{"compound": "Li₃SbTe₄", "space_group": "P4̄3m", "method": "r2SCAN", "G_VRH [GPa]": 3.39, "Young's modulus (Voigt–Reuss–Hill average) [GPa]": 8.53, "C11 [GPa]": 13.13, "C12 [GPa]": 2.20, "C44 [GPa]": 2.44}
{"compound": "Ti₂ZrS₆ (titanium zirconium sulfide)", "space_group": "P3̄m1", "method": "LDA", "G_VRH [GPa]": 35.03, "Young's modulus (Voigt–Reuss–Hill average) [GPa]": 84.39, "C11 [GPa]": 145.5, "C12 [GPa]": 27.41, "C13 [GPa]": 13.47, "C33 [GPa]": 64.82}
{"compound": "V6PdSi", "space_group": "Pm-3", "method": "MACE-MPA-0 (machine-learned potential)", "G_VRH [GPa]": 71.71, "Young's modulus (Voigt–Reuss–Hill average) [GPa]": 188.8, "C11 [GPa]": 274.0, "C12 [GPa]": 119.5, "C44 [GPa]": 68.26}
{"compound": "BaPbZr2O6", "space_group": "Pmm2", "method": "SevenNet-l3i5 (machine-learned potential)", "G_VRH [GPa]": 62.06, "Young's modulus (Voigt–Reuss–Hill average) [GPa]": 159.7, "Poisson's ratio ν_H in the Hill approximation": 0.287, "polycrystalline P-wave velocity [km/s]": 5.554, "isotropic aggregate V_S [km/s]": 3.036, "elastic-constant Debye temperature T_D [K]": 405.5}
{"compound": "ordered Sn₀.₅Si₀.₅O₂", "space_group": "Cmmm", "method": "PBE", "G_VRH [GPa]": 122.2, "Young's modulus (Voigt–Reuss–Hill average) [GPa]": 309.8, "Poisson's ratio ν_H in the Hill approximation": 0.268, "polycrystalline P-wave velocity [km/s]": 8.213, "isotropic aggregate V_S [km/s]": 4.627}
{"compound": "cubic MnCsF₃", "method": "PBE+U", "remark": "not the ground state", "G_VRH [GPa]": 29.40, "Young's modulus (Voigt–Reuss–Hill average) [GPa]": 75.60, "C11 [GPa]": 94.26, "C12 [GPa]": 41.06, "C44 [GPa]": 31.43, "largest local magnetic moment (spin contribution) [μ_B]": 4.692, "expt.": "ordered moment 4.77 μB (for Mn, 10 K, neutron powder diffraction)"}
{"compound": "CdHgSeTe", "space_group": "P3m1", "method": "Stillinger-Weber (force field)", "G_VRH [GPa]": 19.50, "Young's modulus (Voigt–Reuss–Hill average) [GPa]": 51.35, "C11 [GPa]": 74.46, "C12 [GPa]": 35.42, "C13 [GPa]": 30.78, "C33 [GPa]": 77.18}
{"compound": "Ni4GeSi3", "space_group": "Pm", "method": "PET-OMat-S (machine-learned potential)", "G_VRH [GPa]": 57.38, "Young's modulus (Voigt–Reuss–Hill average) [GPa]": 153.3}
{"compound": "intermetallic MnFeCo₆", "space_group": "Fm3̄m", "system": "on the lattice of MnFePd6", "method": "SevenNet-l3i5 (machine-learned potential)", "G_VRH [GPa]": 31.32, "Young's modulus (Voigt–Reuss–Hill average) [GPa]": 81.78, "C11 [GPa]": 97.33, "C12 [GPa]": 56.41, "C44 [GPa]": 41.67, "Poisson's ratio ν_H in the Hill approximation": 0.305}
{"compound": "HfTa₂NbC₄ (hafnium tantalum niobium carbide)", "space_group": "Cm", "method": "PET-MAD-S 1.6 (machine-learned potential)", "G_VRH [GPa]": 157.7, "Young's modulus (Voigt–Reuss–Hill average) [GPa]": 391.1, "Poisson's ratio ν_H in the Hill approximation": 0.240, "polycrystalline P-wave velocity [km/s]": 6.104, "isotropic aggregate V_S [km/s]": 3.568, "elastic-constant Debye temperature T_D [K]": 523.1}
{"compound": "ordered Sn₀.₂₅Ge₀.₂₅Si₀.₅O₂", "space_group": "Pmmm", "method": "MACE-MPA-0 (machine-learned potential)", "G_VRH [GPa]": 139.1, "Young's modulus (Voigt–Reuss–Hill average) [GPa]": 346.9}
{"compound": "Cu₂Zn₃O₅ (copper zinc oxide)", "space_group": "Imm2", "method": "SevenNet-l3i5 (machine-learned potential)", "G_VRH [GPa]": 17.91, "Young's modulus (Voigt–Reuss–Hill average) [GPa]": 51.25, "Poisson's ratio ν_H in the Hill approximation": 0.431, "polycrystalline P-wave velocity [km/s]": 5.175, "isotropic aggregate V_S [km/s]": 1.801, "elastic-constant Debye temperature T_D [K]": 265.3}
{"compound": "MnFePtNi9", "space_group": "P3m1", "method": "MACE-MPA-0 (machine-learned potential)", "G_VRH [GPa]": 94.07, "Young's modulus (Voigt–Reuss–Hill average) [GPa]": 244.9, "C11 [GPa]": 360.3, "C12 [GPa]": 145.8, "C13 [GPa]": 118.7, "C33 [GPa]": 367.7}
{"compound": "ordered Si₀.₅Ge₀.₅", "space_group": "Cm", "method": "PET-OMAD-S (machine-learned potential)", "G_VRH [GPa]": 46.33, "Young's modulus (Voigt–Reuss–Hill average) [GPa]": 115.5}
{"compound": "intermetallic IrRhAg₆", "space_group": "P6̄m2", "method": "PET-OMAD-S (machine-learned potential)", "G_VRH [GPa]": 50.42, "Young's modulus (Voigt–Reuss–Hill average) [GPa]": 135.8, "C11 [GPa]": 216.0, "C12 [GPa]": 128.3, "C13 [GPa]": 96.56, "C33 [GPa]": 255.6}
{"compound": "InAlO₃ (indium aluminum oxide)", "space_group": "R32", "method": "MACE-MPA-0 (machine-learned potential)", "G_VRH [GPa]": 86.36, "Young's modulus (Voigt–Reuss–Hill average) [GPa]": 224.4, "C11 [GPa]": 331.6, "C12 [GPa]": 156.4, "C13 [GPa]": 109.3, "C33 [GPa]": 277.4}